DFT results

At the r2SCAN+rVV10 level, Be2SiAs2Te in I-4m2, no. 119 shows a volume of 19.9 Å³/atom.

At the r2SCAN+rVV10 level, NaVMoO6 in P1, no. 1 shows a volume of 12.0 Å³/atom.

At the r2SCAN+D4 level, Mo2Si2P5 in R3m shows a volume of 17.5 Å³/atom.

At the r2SCAN+rVV10 level, magnesium germanium nitride (MgGeN2) in Pca2_1, no. 29 shows a volume of 11.7 Å³/atom.

At the r2SCAN meta-GGA level, V2Cr2C3 in Cmcm, no. 63 shows a volume of 9.4 Å³/atom.

According to r2SCAN+rVV10, LaZnSnAs in I4/mmm, no. 139 has a volume of 23.7 Å³/atom.

At the r2SCAN+rVV10 level, NaWO2N in C2/c, no. 15 shows a volume of 14.6 Å³/atom.

At the r2SCAN meta-GGA level, (NH4)4NbW4O15 in P-4, no. 81 shows a volume of 7.7 Å³/atom.

According to HSEsol, Bi2Ga2Al2O9 in Pbam, no. 55 has a volume of 12.1 Å³/atom.

At the r2SCAN+rVV10 level, Tl4Te2SeS in Pmc21 shows a volume of 30.3 Å³/atom.

According to r2SCAN+rVV10, indium(I) iodide (InI) in Cmcm, no. 63 has a volume of 36.0 Å³/atom. Measurements on InI (Cmcm) find a volume of 37.35 Å³/atom (diffraction).

At the DFT (PBEsol) level, BaTa3S7 in P-6 shows a volume of 21.5 Å³/atom.

According to HSE06+D3, GeSe2 in I41/acd has a volume of 32.7 Å³/atom.

According to r2SCAN meta-GGA, LLF (LiLuF4) in P-42c, no. 112 has a volume of 11.4 Å³/atom.

At the r2SCAN meta-GGA level, Ga2TaNb3O12 in Cm, no. 8 shows a volume of 11.2 Å³/atom.

According to r2SCAN meta-GGA, Zr4BeB7 in P6/mmm has a volume of 10.6 Å³/atom.

At the r2SCAN+rVV10 level, Ta2NiS6 in P-3m1, no. 164 shows a volume of 18.5 Å³/atom.

At the HSE06+D3 level, BaAg2S2 in Pnma shows a volume of 22.2 Å³/atom. In the lab, BaAg2S2 (P-3m1) shows a volume of 23.97 Å³/atom (diffraction).

According to r2SCANh, B1 aluminum nitride has a volume of 8.2 Å³/atom. Measurements on AlN (P63mc) find a volume of 10.43 Å³/atom (diffraction).

According to r2SCAN meta-GGA, Zr3BeB5 in Amm2, no. 38 has a volume of 10.7 Å³/atom.

According to r2SCAN meta-GGA, Mg4RhPtAgCd in P4/mmm has a volume of 16.8 Å³/atom.

According to HSE06 hybrid DFT, Mg2HgCdS4 in I-42m, no. 121 has a volume of 24.1 Å³/atom.

At the r2SCAN+rVV10 level, Cu2HfTe3 in C2/m, no. 12 shows a volume of 24.5 Å³/atom. When Cu2HfTe3 (C2/m) is measured, the volume is 24.42 Å³/atom (diffraction).

According to r2SCAN+U, Mo2O3 in P6322 has a volume of 11.8 Å³/atom.

According to r2SCAN+U, Y4Cr2NbSbO14 in P222_1, no. 17 has a volume of 12.1 Å³/atom.

According to HSE06 hybrid DFT, cuprous sulfide (Cu2S) in P6_122, no. 178 has a volume of 17.6 Å³/atom. Experimentally, Cu2S (P43212) has a volume of 15.02 Å³/atom (diffraction).

At the HSE06 hybrid DFT level, lanthanum metaborate (LaB3O6) in Pca2_1, no. 29 shows a volume of 8.9 Å³/atom. In the lab, LaB3O6 (C2/c) shows a volume of 10.60 Å³/atom (diffraction).

At the r2SCAN meta-GGA level, Ti4OsIr6Al4 in P-43m, no. 215 shows a volume of 14.7 Å³/atom.

At the r2SCAN meta-GGA level, Zn2HfZrN4 in Pmc2_1, no. 26 shows a volume of 13.4 Å³/atom.

According to r2SCAN meta-GGA, YScTe2 in R-3m has a volume of 27.4 Å³/atom.

At the r2SCAN meta-GGA level, C49 hafnium disilicide shows a volume of 16.2 Å³/atom. When it is measured, the volume is 16.23 Å³/atom (diffraction).

According to r2SCAN+rVV10, SrZn2Sb2 in I4/mmm has a volume of 25.9 Å³/atom. Experiment gives SrZn2Sb2 (P-3m1) a volume of 27.06 Å³/atom (diffraction).